Tl2PtI6 in P4/mnc / HSE06 hybrid DFT / calculated band gap: 1.36 eV
bismuth sesquioxide in Cmc21, #36 / DFT (PBE) / volume: 17.0 Å³ per atom; vs experiment: Bi2O3 (P-421c): volume 16.91 Å³/atom (diffraction)